Computed values

Task: estimate the r2SCAN result for NaBaOs2O6 (space group P4/mmm).
Answer: incompressibility 202 GPa

Q: What does r2SCAN give for RhAuSn2 (space group P-3m1)?
A: The volumetric mass density is 10.80 g cm⁻³, the energy relative to the most stable decomposition products is -21 meV atom⁻¹, the cohesive energy is 4.18 eV per atom and the total density of states (TDOS) at E_F is 0.40 per eV per atom.

Q: What does r²SCAN+rVV10 give for LiZnPS4 (space group P-42c)?
A: The volume per atom is 21 Å3/atom.
When LiZnPS4 (I-4) is measured, the volume is 20.96 Å³/atom (diffraction).

Q: What does r²SCAN+U give for MnF4 (space group P-1) (remark: the magnetic order is undecided)?
A: The maximum local moment m_max is 2.37 μB, the magnetic polarization J is 0.00 T and the energetic preference for ferromagnetism over the lowest-lying alternative ordering is -3.1 meV per magnetic atom.

Q: What does r2SCAN give for AcPdSb (space group F-43m)?
A: The volume per atom is 29 Å3/atom.

Q: What does HSE06 give for Li3AsSe4 (space group I-42m)?
A: The calculated minimum direct band gap is 2.45 eV, the volumetric mass density is 3.57 g cm⁻³ and the energy relative to the most stable decomposition products is 10 meV atom⁻¹.

Q: What does r2SCAN give for Zr2SnSi3O12 (space group I4_1/amd)?
A: The enthalpy of formation is -3.0 eV per atom.

Q: What does DD-r²SCANH with spin-orbit coupling give for Sr2PbTiO6 (space group P21/c)?
A: The DD-r²SCANH E_g(min. direct) − E_g(fundamental) is 0.22 eV.

Task: estimate the HSE06 result for InGa4As4P (space group I-4).
Answer: calculated minimum direct band gap 1.36 eV

Task: estimate the r²SCAN0 result for NiCoFeO4 (space group Imma).
Answer: E_g (r2SCAN0) 2.83 eV

Task: estimate the r2SCAN result for Li7In3O8 (space group P-3m1).
Answer: enthalpy of formation -1.9 eV per atom

Task: estimate the HSE06 result for Li2SiS3 (space group Cmc21).
Answer: calculated minimum direct band gap 4.35 eV

Q: What does r²SCAN+rVV10 give for CuFeSeI (space group P3m1)?
A: The volume per atom is 24 Å3/atom.

Task: estimate the r²SCAN+rVV10 result for CdHfS3 (space group R-3).
Answer: volumetric mass density 5.91 g cm⁻³, energy relative to the most stable decomposition products 37 meV atom⁻¹ and cohesive energy 4.81 eV per atom

Task: estimate the r2SCAN result for Ba2Rh3ZnP4 (space group C222).
Answer: net magnetization 0.0 μ_B/atom

Q: What does r²SCAN+U give for KV2F5 (space group Imm2)?
A: The enthalpy of formation is -2.8 eV per atom.

Task: estimate the r2SCAN result for CsAgHfF6 (space group P3m1).
Answer: volume per atom 18 Å3/atom

Q: What does r2SCAN give for RbRhF4 (space group C2/c)?
A: The volume per atom is 15 Å3/atom.

Task: estimate the r2SCAN result for NaC2N3 (space group R32).
Answer: volumetric mass density 1.95 g cm⁻³, energy relative to the most stable decomposition products 58 meV atom⁻¹ and cohesive energy 5.30 eV per atom

Q: What does PBE give for cubic perovskite ScRh3B?
A: The volume per atom is 14 Å3/atom.
In the lab, it shows a volume of 13.56 Å³/atom (diffraction).

Q: What does r²SCAN+U give for Sr2FeTaO6 (space group P4/mmm)?
A: The enthalpy of formation is -3.0 eV per atom.

Task: estimate the r²SCAN+D4 result for ThNI (space group P4/nmm).
Answer: net magnetization 0.0 μ_B/atom

Q: What does r²SCAN+rVV10 give for Li3Y2As2P (space group R3m)?
A: The net magnetization is 0.0 μ_B/atom.

Task: estimate the r²SCAN+rVV10 result for Sn2OICl (space group Cmme).
Answer: enthalpy of formation -1.0 eV per atom

Task: estimate the r2SCAN result for the (0001) facet of Ca4Cu3Zn2P5 (space group P6_3/mmc).
Answer: VBM depth below vacuum 3.6 eV

Task: estimate the r²SCAN+U result for NiF3 (space group C2/c).
Answer: degree of spin polarisation of a current flowing in the best direction 0.0 %, largest altermagnetic splitting between spin-up and spin-down bands 0.00 eV, average altermagnetic (AM) splitting of opposite-spin bands 0.000 eV and altermagnetic (AM) stabilisation energy ΔE = min(E_non-AM) − min(E_AM) -433.6 meV per magnetic atom

Task: estimate the r2SCAN result for Mg2AlB2 (space group R-3m).
Answer: enthalpy of formation -0.1 eV per atom

Q: What does r2SCAN give for Zr3Re3Si2B (space group P-62m)?
A: The volumetric mass density is 10.90 g cm⁻³, the energy relative to the most stable decomposition products is 73 meV atom⁻¹, the cohesive energy is 6.86 eV per atom and the total density of states (TDOS) at E_F is 0.54 per eV per atom.

Q: What does HSEsol give for Na6CdSe4 (space group P6_3mc)?
A: The calculated minimum direct band gap is 2.40 eV, the volumetric mass density is 3.39 g cm⁻³ and the energy relative to the most stable decomposition products is 2 meV atom⁻¹.

Q: What does HSE06 give for MoTe2 (space group P21/m)?
A: The calculated E_gap is 0.0 eV.
Experiment gives MoTe2 (P21/m) a band gap of 0.01 eV (film, 1 layer, Arrhenius fit of resistance near charge neutrality).

Q: What does r²SCAN+U+rVV10 give for RbCrBrCl2 (space group Ibam)?
A: The calculated E_gap is 0.0 eV.

Q: What does r2SCAN give for tetragonal BaO2?
A: The rigidity modulus is 40 GPa and the elastic modulus (E) is 102 GPa.